Crystal; Symmetry; Case; Functional; Result; experiment
In3P2As; Pmn21; -; r²SCAN; calculated smallest direct gap 0.606 eV; -
InGaV2O8; C2/m; -; r2SCAN0; calculated smallest direct gap 5.845 eV; -
In4NAs2Sb; I-4; -; M05-2X; calculated smallest direct gap 1.914 eV; -
SnHf2SSe5; Cm; +3% [010] uniaxial strain; r2SCANh; calculated smallest direct gap 1.171 eV; -
BaSi6N8O; Imm2; -3.6% (001) biaxial strain, out-of-plane dimension fixed; B3LYP; calculated smallest direct gap 6.391 eV; -
monoclinic BiVO4; -; -; GGA-PBEsol; calculated smallest direct gap 2.162 eV; -
SnZn3Te4; I-42m; -; r²SCAN; calculated smallest direct gap 1.380 eV; -
Ge3Si2C3; Fmm2; -; HSE; calculated smallest direct gap 1.100 eV; -
AlLaLi2O4; I-42m; -; evGW0@r2SCAN; calculated smallest direct gap 7.678 eV; -
CaY2GeO6; R-3; -; GGA-PBEsol; calculated smallest direct gap 4.703 eV; -
Ba2NaKBr6; R3; biaxially strained by +0.75% in the (0001) plane; evGW@r2SCAN; calculated smallest direct gap 7.553 eV; -
Ca2NCl; P63/mmc; -; DD-RSH-CAM; calculated smallest direct gap 4.466 eV; -
Rb2HOBr; P21/m; -; PBEsol+D3(BJ); calculated smallest direct gap 3.390 eV; -
Mo2W2Se7S; Cm; -1% uniaxial strain along [001]; HSE06+D3(BJ); calculated smallest direct gap 1.577 eV; -
ZrHfS2Te2; Cm; biaxially strained by +2% in the (100) plane; HSE06+D3(BJ); "calculated smallest direct gap 0.840 eV; energy relative to the unstrained cell 7.368 meV/atom; mean in-plane stress, positive in tension 2.336 GPa"; -
In2Zn2MgO6; R3m; biaxially strained by +1% in the (11-20) plane; r²SCAN; calculated smallest direct gap 1.498 eV; -
germanium oxide; I-4m2; -; HSE; calculated smallest direct gap 5.740 eV; GeO2 (rutile, P42/mnm): band gap = 4.68 eV (10 K, optical absorption)
NbLaCa2O6; R3; biaxially strained by +1% in the (0001) plane; DFT-LDA; calculated smallest direct gap 3.863 eV; -
Ti3HfSi2C6; P3m1; biaxially strained by +0.75% in the (0001) plane; DD-PBE0; calculated smallest direct gap 1.304 eV; -
SnAgNaMgS4; I-4; +2.4% strain along the [001] axis, no transverse cell relaxation; r²SCAN; calculated smallest direct gap 1.890 eV; -
Al2SrC2; P-3m1; -; HSE; calculated smallest direct gap 2.147 eV; -
Rb2NaLiTe2; P-4m2; on the lattice of Cs2NaLiTe2; DSH; calculated smallest direct gap 3.572 eV; -
Sc3AlN4; I4/mmm; -0.5% biaxial strain in the (001) plane; HSEsol; calculated smallest direct gap 1.305 eV; -
Ga3InTe3S; P3m1; +2% (0001) biaxial strain, out-of-plane dimension fixed; MN15; calculated smallest direct gap 2.097 eV; -